{"formula": "LaPd5", "sg": "No. 191", "xc": "PBEsol", "volume [A^3/atom]": 18.0, "measured": "volume 17.97 Å³/atom (diffraction)"}
{"formula": "YLu2ScO6", "sg": "No. 146", "case": "+1% (11-20) biaxial strain", "xc": "r2SCAN", "volume [A^3/atom]": 14.5}
{"formula": "ZrSiTe", "sg": "No. 129", "xc": "LDA", "volume [A^3/atom]": 20.0, "measured": "volume 21.58 Å³/atom (diffraction)"}
{"formula": "HfWO5", "sg": "No. 6", "case": "-1.5% (100) biaxial strain", "xc": "PBE", "volume [A^3/atom]": 13.8}